{"compound": "CrRh₄", "space_group": "I4/m", "method": "BLYP", "magnetic moment per atom [μB/atom]": 0.3}
{"compound": "Co₂Pd₆Ni", "space_group": "Fmmm", "method": "PBEsol+DMFT", "maximum long-time d-shell magnetic moment in the paramagnetic phase [μ_B]": 1.898, "largest equal-time local magnetic moment of any d shell [μ_B]": 2.008}
{"compound": "Rb₃NaAu₂P₂", "space_group": "Pm", "method": "DFT (r2SCAN)", "volume [Å^3/atom]": 30}
{"compound": "Pd₃InSn₂", "space_group": "P6̄m2", "system": "pressurized to 3 GPa", "method": "hybrid DFT (HSE06)", "DOS within ~0.2 eV of E_F [states/eV per atom]": 0.295}
{"compound": "wolframite-type MgWO₄", "space_group": "P2/c", "system": "ε_biax = +1% in the (001) plane", "experimental value": "unstrained MgWO4 (P2/c): band gap = 4.95 eV (77 K, excitation threshold of thermally stimulated luminescence)", "method": "QSGW", "calculated band gap [eV]": 6.3}
{"compound": "CoPdZrSi₂", "space_group": "F222", "method": "r²SCAN+rVV10", "DOS within ~0.4 eV of E_F [states/eV per atom]": 0.582}
{"compound": "Mg₄Zn₂S₃Te₃", "space_group": "P3m1", "system": "in the Cd₄Zn₂S₃Te₃ lattice", "method": "r²SCANh", "calculated band gap [eV]": 2.4}
{"compound": "Ag₂CdGeSSe₃", "space_group": "P1", "method": "TPSSh", "remark": "doubtful: it includes the strain energy of another functional's geometry", "ΔE relative to the Cm configuration [meV/atom]": 0.963}
{"compound": "In₂TeSe", "space_group": "Fmmm", "system": "ε_biax = -0.75% in the (010) plane", "method": "hybrid DFT (HSE06)", "calculated band gap [eV]": 0.3}
{"compound": "Ag₉Cu₃Sn₄", "space_group": "Pm", "system": "ε_biax = -4.5% in the (010) plane", "method": "DFT (PBEsol)", "remark": "doubtful", "E(ε) − E(0) [meV/atom]": 36.42}
{"compound": "Mg2PbSnSe4", "space_group": "P2/m", "method": "DFT (PBEsol)", "hole conductivity effective mass (directional harmonic mean) [m₀]": 0.224}
{"compound": "Ca₂MnS₃", "space_group": "C2/m", "method": "vdW-DF", "magnetic moment per atom [μB/atom]": 0.0}
{"compound": "HfGa2F8", "space_group": "C2/m", "method": "hybrid DFT (HSE06)", "avg. NN distance at the Hf site (6 neighbors) [Å]": 1.995}
{"compound": "Ge₂SiC", "space_group": "R3m", "method": "DFT (PBEsol)", "bulk modulus [GPa]": 98}
{"compound": "SrCa4MgSe6", "space_group": "C2/m", "method": "MS2", "photon energy at which the absorption coefficient reaches 10 μm⁻¹ [eV]": 3.588, "R(589 nm) [%]": 17.82, "refractive index at 589 nm": 2.461, "optical extinction coefficient at a wavelength of 589 nm": 0.000, "refractive index at 193 nm": 2.268, "optical extinction coefficient at a wavelength of 193 nm": 1.753}
{"compound": "CoAu₂NiIn", "space_group": "P3m1", "system": "in the CoAu₂AgIn lattice", "method": "PBEsol+DMFT", "maximum long-time d-shell magnetic moment in the paramagnetic phase [μ_B]": 1.403, "largest equal-time local magnetic moment of any d shell [μ_B]": 1.762, "mass enhancement factor": 5.145}
{"compound": "SrRuO3", "space_group": "P21/m", "method": "rSCAN", "calculated lowest direct bandgap [eV]": 0.778}
{"compound": "CdTe", "space_group": "R3̄m", "experimental value": "CdTe (F-43m): band gap = 1.44 eV, hole mass = 0.72 mₑ (of the heavy hole)", "method": "M06-SX", "calculated lowest direct bandgap [eV]": 1.478, "hole conductivity effective mass (directional harmonic mean) [m₀]": 0.332}
{"compound": "Fr₂KInCl₆", "space_group": "Fm3̄m", "method": "AK13", "ε_∞ (isotropic average)": 2.325, "photon energy at which the absorption coefficient reaches 10 μm⁻¹ [eV]": 5.389, "R(589 nm) [%]": 4.987, "refractive index at 589 nm": 1.575, "optical extinction coefficient at a wavelength of 589 nm": 0.000, "refractive index at 193 nm": 1.894}
{"compound": "La₅P₄Sb", "space_group": "Immm", "method": "MS-PBEl", "remark": "doubtful: it includes the strain energy of another functional's geometry", "formation energy [eV/atom]": -1.6}
{"compound": "Au₂BiSe", "space_group": "R3̄m", "method": "rVV10", "DOS within ~0.2 eV of E_F [states/eV per atom]": 0.431, "average v_F [10⁵ m/s]": 7.989}
{"compound": "La₂TiZnAs₂O₂", "space_group": "P4̄m2", "method": "vdW-DF-cx", "DOS within ~0.2 eV of E_F [states/eV per atom]": 0.532}
{"compound": "C10H6B2F4N4", "space_group": "C2/m", "method": "rVV10", "calculated band gap [eV]": 3.5}
{"compound": "Li₂AgF₃", "space_group": "P3̄m1", "system": "pressurized to 3 GPa", "method": "DFT (PBEsol)", "optical transition energy (median) [eV]": 7.937}
{"compound": "BaCaMo₂O₈", "space_group": "I4̄", "method": "DFT (PBEsol)", "total (electronic + ionic) dielectric constant": 12}
{"compound": "KLiZnO2", "space_group": "C2/m", "system": "+3.6% uniaxial strain along [001], other dimensions held", "method": "DFT (r2SCAN)", "E(ε) − E(0) [meV/atom]": 5.689, "uniaxial tensile stress (negative in compression) [GPa]": 4.136}
{"compound": "CrRh₃", "space_group": "Pm3̄m", "system": "uniaxial [111] strain of +1.2%", "method": "SevenNet-0 (machine-learned potential)", "volume [Å^3/atom]": 14}
{"compound": "Mn₂Fe₃Pt₂Ni", "space_group": "Pmm2", "method": "DFT (PBEsol)", "remark": "not the ground state", "volume [Å^3/atom]": 13}
{"compound": "Hf₂Si₃Ge", "space_group": "Amm2", "method": "DFT (r2SCAN)", "formation energy [eV/atom]": -0.5}
{"compound": "CoPO", "space_group": "P2₁3", "method": "DFT (PBEsol)", "total (electronic + ionic) dielectric constant": 22}
{"compound": "AgAlTiSe₄", "space_group": "I4̄", "method": "DFT (r2SCAN)", "optical transition energy (median) [eV]": 3.741}
{"compound": "Fe₄PtNi", "space_group": "Cmmm", "method": "PBEsol+SOC", "magnetic moment per atom [μB/atom]": 1.8}